cubic zinc nitride, substitutional Ga on the Zn site (Ga_{Zn}), 1 out of 24 by N12 (remark: doubtful) => substitution energy -0.02 eV
trigonal Ge6 S1 Se3 Te2 (P3m1), neutral missing Te atom (v_{Te}) (site 2 of 2), 36-atom supercell, elemental reference states by HSE06 hybrid DFT (remark: doubtful: it includes the strain energy of another functional's geometry) => defect formation energy 2.45 eV
stannite Cu2CdSiTe4 (I-42m), Bi substituting for Cd, 1 in 4 by r2SCAN meta-GGA (remark: doubtful) => net spin moment of the cell 0.255 μB, largest spin moment on one atom 0.077 μB
L12 VPd3 by DFT (PBEsol) => volume 14.1 Å³/atom; vs lab value: VPd3 (I4/mmm): volume 14.34 Å³/atom (diffraction)
Bi5 Sb7, (010)-oriented slab, approximately 13 Å in thickness, {11-20}-oriented in the parent hexagonal frame, phosphorus in place of the outermost antimony by r2SCAN meta-GGA => electron affinity 4.27 eV
Cu2FeSnS4 (I-42m), (100) surface, 5.4 Å film by HSE03 (remark: not the ground state) => largest spin moment on one atom 3.405 μB
rhombohedral Ag2 Al1 Cu1 Sc4 (R-3m), substitutional Zn on the Ag site (Zn_{Ag}), 1 out of 8 by MACE-MPA-0 (machine-learned potential) => substitution energy -0.24 eV
tetragonal Na2 S4 Sn1 Zn1 (I-42m) by HSE06 hybrid DFT => volume 25.0 Å³/atom
Mg2InN, (11-20) film, about 8 Å thick (on the ordered crystal's own axes) by HSE06 hybrid DFT (remark: doubtful) => density of states within about 0.2 eV of the Fermi level 0.189 states/eV per atom
monoclinic Al5 Ni2 (C2/c) by PET-OMat-S (machine-learned potential) => lowest optical phonon at the zone centre (negative if imaginary) 100.2 cm⁻¹
orthorhombic C1 P1 Sc3 (Cmcm) by optPBE-vdW => density of states within about 0.2 eV of the Fermi level 0.850 states/eV per atom
trigonal zinc sulfide (P3m1), substitutional Si on the S site (Si_{S}) (site 6 of 8), 1 out of 24 by DFT (PBEsol) (remark: doubtful) => substitution energy 4.48 eV
monoclinic C4 Hf1 Mo1 Nb2(010) (C2/m), thickness t = 4.7 Å by HSE06 hybrid DFT => density of states within about 0.2 eV of the Fermi level 0.369 states/eV per atom
rhombohedral O6 Sc1 Y3 (R-3) by HSE06 hybrid DFT => calculated band gap 6.20 eV
orthorhombic K1 Mn1 O5 Y2 (Immm) by r2SCAN-L => net moment 0.44 μB/atom
tetragonal Mo1 Ta1(100) (P4/nmm), thickness t = 4.8 Å by r2SCAN meta-GGA => surface energy 3.43 J/m2